When ordered W<sub>0.5</sub>Mo<sub>0.5</sub>S<sub>0.75</sub>Te<sub>1.25</sub> [Pm, no. 6] is calculated with rev-vdW-DF2, the mean atomic volume is 22 Å³/atom.

When In<sub>2</sub>Ca<sub>3</sub>P<sub>4</sub> [Pnnm, no. 58] is calculated with SevenNet-0 (machine-learned potential), the mean atomic volume is 24 Å³/atom.

We ran LDA on zinc-blende Si<sub>0.5</sub>Ge<sub>0.5</sub> and found that its mean atomic volume is 21 Å³/atom.

We ran PBEsol on ordered SrHf<sub>0.5</sub>Ti<sub>0.5</sub>O<sub>3</sub> [I4/m, no. 87] and found that its mean atomic volume is 13 Å³/atom.

We ran PET-OMat-S (machine-learned potential) on CoRh [R-3m, no. 166] and found that its mean atomic volume is 13 Å³/atom.

When Ga<sub>3</sub>AsP<sub>2</sub>O<sub>12</sub> [C2, no. 5] ((001) biaxial strain, ε = +1.6%) is calculated with r2SCAN, the mean atomic volume is 13 Å³/atom.

We ran LDA on B1 scandium monoantimonide and found that its mean atomic volume is 24 Å³/atom. When it is measured, the volume is 25.05 Å³/atom (diffraction).

We ran SevenNet-l3i5 (machine-learned potential) on HfNb3Se5O3 [Pmm2] and found that its mean atomic volume is 20 Å³/atom.

When B2 cobalt monoaluminide [Pm-3m, no. 221] (under 6 GPa) is calculated with PBEsol, the mean atomic volume is 11 Å³/atom.

When ordered Ta<sub>0.25</sub>Nb<sub>0.75</sub>O<sub>2</sub> [Pmmm, no. 47] ((010) biaxial strain, ε = +1%) is calculated with PBE, the mean atomic volume is 12 Å³/atom.

When TaSbO<sub>5</sub> [I4mm, no. 107] (under 3 GPa) is calculated with PBE, the mean atomic volume is 19 Å³/atom.

We ran GFN1-xTB (tight binding) on ordered MoS<sub>0.75</sub>SeTe<sub>0.25</sub> [P3m1, no. 156] (remark: doubtful: it relaxed to a cell whose proportions differ from the given one's by over 8%) and found that its mean atomic volume is 19 Å³/atom.

We ran PET-OMat-S (machine-learned potential) on ordered AlAs<sub>0.75</sub>Sb<sub>0.25</sub> [Amm2, no. 38] and found that its mean atomic volume is 25 Å³/atom.

When Sn<sub>4</sub>CuAg<sub>11</sub> [Fmm2, no. 42] ((010) biaxial strain, ε = -3%) is calculated with PBE, the mean atomic volume is 19 Å³/atom.

When SnMo<sub>3</sub>Se<sub>8</sub> [Pmm2, no. 25] is calculated with rev-vdW-DF2, the mean atomic volume is 22 Å³/atom.

When Zn<sub>6</sub>SSe<sub>3</sub>Te<sub>2</sub> [P3m1, no. 156] is calculated with PET-OMat-S (machine-learned potential), the mean atomic volume is 25 Å³/atom.